DFT results

compound; space group; functional; result; experiment
Pd1 Sr1; Cmcm; DFT (r2SCAN); "mass density 5.94 g/cm^3; cohesive energy per atom 3.55 eV per atom; DOS at E_F 0.24 per eV per atom"; -
C4 Cs2 N4 Ni1; I4/mcm; DFT (r2SCAN); "mass density 3.07 g/cm^3; energy relative to the most stable decomposition products 67 meV per atom; cohesive energy per atom 5.25 eV per atom"; -
half-Heusler HfPtPb; -; DFT (r2SCAN); "mass density 14.54 g/cm^3; energy relative to the most stable decomposition products 32 meV per atom; cohesive energy per atom 5.76 eV per atom"; -
Mo2 O5 Tl1; C2/m; DFT (r2SCAN); "mass density 7.37 g/cm^3; energy relative to the most stable decomposition products 133 meV per atom; cohesive energy per atom 5.23 eV per atom; DOS at E_F 0.22 per eV per atom"; -
NaSr3Mn4O12; P-3m1; DFT (r2SCAN); "mass density 5.06 g/cm^3; energy relative to the most stable decomposition products 56 meV per atom; cohesive energy per atom 5.05 eV per atom; DOS at E_F 0.50 per eV per atom"; -
mercury(II) metavanadate (HgV₂O₆); P1̄; r2SCAN+rVV10; "mass density 5.71 g/cm^3; cohesive energy per atom 5.15 eV per atom"; -
N7 O1 Ti8; Fm3̄m; DFT (r2SCAN); "mass density 5.41 g/cm^3; cohesive energy per atom 6.66 eV per atom; DOS at E_F 0.389 per eV per atom"; -
WB2; R-3m; DFT (r2SCAN); "mass density 12.18 g/cm^3; energy relative to the most stable decomposition products 15 meV per atom; cohesive energy per atom 7.12 eV per atom; DOS at E_F 0.20 per eV per atom"; WB2 (hexagonal): density = 12.75 g/cm³
Mo3Sb; Pm-3n; DFT (r2SCAN); "mass density 10.31 g/cm^3; energy relative to the most stable decomposition products 103 meV per atom; cohesive energy per atom 4.76 eV per atom; DOS at E_F 0.58 per eV per atom"; -
rock-salt MgS; Fm-3m; DFT (r2SCAN); "mass density 2.66 g/cm^3; energy relative to the most stable decomposition products -842 meV per atom; cohesive energy per atom 4.01 eV per atom"; density = 2.68 g/cm³ (cubic, 298 K), cohesive energy = 4.04 eV per atom (with the zero-point energy taken out)
hafnium nickel tin (HfNiSn); P4₂/mmc; DFT (r2SCAN); "mass density 10.34 g/cm^3; cohesive energy per atom 5.22 eV per atom; DOS at E_F 0.116 per eV per atom"; HfNiSn (AgAsMg type, F-43m): density = 10.5 g/cm³ (powder, X-ray density)
Ac1 In1 La4 Ni2 Pd2; Pmmm; DFT (r2SCAN); "mass density 7.68 g/cm^3; energy relative to the most stable decomposition products 62 meV per atom; cohesive energy per atom 4.43 eV per atom; DOS at E_F 0.81 per eV per atom"; -
ordered In₀.₅Al₀.₅F₃; R3̄; DFT (r2SCAN); "mass density 4.25 g/cm^3; energy relative to the most stable decomposition products 0 meV per atom; cohesive energy per atom 4.75 eV per atom"; -
perovskite calcium stannate; -; DFT (r2SCAN); "mass density 5.55 g/cm^3; energy relative to the most stable decomposition products -24 meV per atom; cohesive energy per atom 5.27 eV per atom"; density = 5.572 g/cm³ (perovskite type, X-ray cell volume)
ordered AlSb₀.₅As₀.₅; Pmn2₁; r2SCAN+rVV10; "mass density 4.04 g/cm^3; cohesive energy per atom 3.74 eV per atom"; -
As4 Co1 Fe4; I4/m; DFT (r2SCAN); "mass density 7.20 g/cm^3; energy relative to the most stable decomposition products 110 meV per atom; cohesive energy per atom 3.92 eV per atom; DOS at E_F 0.40 per eV per atom"; -